orthorhombic AlCu2Mo [Cmmm] by HSEsol+SOC → electronic density of states near the Fermi level (within about 0.4 eV) 0.213 states/eV per atom
orthorhombic TiTaSi4 [F222] by PBEsol+DMFT → largest long-lived d-shell local moment in the paramagnetic state 0.000 Bohr magnetons, largest instantaneous d-electron local moment 1.626 Bohr magnetons, quasi-particle mass in units of the bare band mass 1.047
orthorhombic sulphur (S) [Cmcm] by HSE06+D3 → atomic volume 25.8 Å³ per atom [observed: S (Fddd): volume 25.32 Å³/atom (diffraction)]
rhombohedral NbBiBa2O6 [R-3], under biaxial strain of +1% in the (0001) plane by r2SCAN+D3(BJ)-ATM → strain energy 2.307 meV atom⁻¹, average in-plane stress (σxx + σyy)/2 (tensile > 0) 2.355 GPa